Simulation summary

Within HSEsol, Ag4 Ba1 Se4 Sr1 [P4/mmm, tetragonal] is found to have a magnetization M of 0.00 μB per atom.
Within r2SCAN+rVV10, Ag2Hf(BO3)2 [C2/m] is found to have an E_form of -2.25 eV/atom.
Fe(OH)3·H2O [Pc] was studied in r2SCAN+U+rVV10, where its E_form equals -1.22 eV/atom.
Dy3TiBi5 [P63/mcm] (compare: mixture) was studied in PBEsol against the same mixture, where its PBEsol decomposition energy ΔE_decomp (compound minus competing-phase mixture) equals 15 meV per atom.
Within r2SCAN+U, Ra2BiCoO6 [I4/mmm] is found to have a magnetization M of 0.00 μB per atom.
La1 Mn1 Ni1 O6 Y1 [Pc, monoclinic] was studied in DFT (r2SCAN), where its volume per atom equals 11.2 Å^3/atom.
B1 Li1 Na2 O3 [P21/m, monoclinic] was studied in DFT (r2SCAN), where its magnetization M equals 0.00 μB per atom.
B4 Co2 La1 Ni2 [P-4, tetragonal] was studied in DFT (r2SCAN), where its volume per atom equals 10.8 Å^3/atom.
La2 S5 Zr1 [C2/c, monoclinic] was studied in DFT (r2SCAN), where its theoretical band gap equals 1.04 eV.
Within hybrid DFT (HSE06), Lu2 O2 S1 [P-3m1, trigonal] is found to have a theoretical band gap of 4.20 eV. In the lab, it shows a band gap of 4.48 eV (powder, diffuse reflectance).
Ba1 Ge1 Li2 S4 [I-42m, tetragonal] was studied in DFT (r2SCAN), where its density ρ equals 3.23 g/cc, its E_hull (compound itself excluded from the hull) equals -23 meV per atom and its crystal binding energy relative to isolated atoms equals 4.07 eV/atom. In the lab, it shows a density of 3.303 g/cm³ (tetragonal, calculated from X-ray cell).
Within DFT-PBEsol, Ag1 Te1 Tl1 [F-43m, cubic] is found to have a volume per atom of 27.6 Å^3/atom. In the lab, Ag1 Te1 Tl1 (Pnma) shows a volume of 27.63 Å³/atom (diffraction).
Na5Co3Mn2O10 [C2/m] was studied in DFT (r2SCAN), where its volume per atom equals 10.0 Å^3/atom.
Within DFT (r2SCAN), ScBe3B2 [P6/mmm] is found to have a theoretical band gap of 0.00 eV.
Br4 F1 V1 [Fmm2, orthorhombic] was studied in r2SCAN+D4, where its density ρ equals 3.42 g/cc and its E_hull (compound itself excluded from the hull) equals 90 meV per atom.
Within r2SCAN+rVV10, Cl1 F3 [Pnma, orthorhombic] is found to have a lattice energy of 53.7 kJ/mol and a non-dispersion-corrected lattice energy of 30.2 kJ/mol.
Within hybrid DFT (HSE06), K1 Rb3 Se2 [P21/m, monoclinic] is found to have a theoretical E_g (direct) of 2.86 eV.
B4 Li8 Ni2 Rh5 [Amm2, orthorhombic] was studied in DFT (r2SCAN), where its magnetization M equals 0.00 μB per atom.
Br6 La1 Na3 [R-3, rhombohedral] was studied in r2SCAN+rVV10, where its volume per atom equals 31.8 Å^3/atom.
Cr1 O3 [P4/nmm, tetragonal] was studied in r2SCAN+rVV10, where its magnetization M equals 0.00 μB per atom.
Within DFT (r2SCAN), La3TlAs [P63/mmc] is found to have a max. atomic moment of 0.20 Bohr magnetons, a saturation magnetization of 0.06 T, a magnitude of the spin polarisation P at the Fermi energy of 53 % and an energetic preference for ferromagnetism over the lowest-lying alternative ordering of 4.5 meV per magnetic atom.
Within DFT-PBE, half-Heusler YNiSb is found to have a density ρ of 6.94 g/cc, an E_hull (compound itself excluded from the hull) of -116 meV per atom and a crystal binding energy relative to isolated atoms of 4.79 eV/atom.
Cr3 Cs1 O1 S3 [Cmmm, orthorhombic] was studied in DFT (r2SCAN), where its magnetization M equals 0.00 μB per atom.
Within DFT-PBEsol, pyrochlore Y2Ti2O7 [Fd-3m, cubic] (compare: structure) is found to have a GGA-PBEsol atomic volume of 11.53 Å^3/atom and a formation energy calculated with the PBEsol functional of -3.427 eV/atom. Experimentally, it has a volume of 11.70 Å³/atom (293 K, diffraction) and a formation enthalpy of -3870 kJ/mol (powder, 298.15 K, oxide melt solution calorimetry).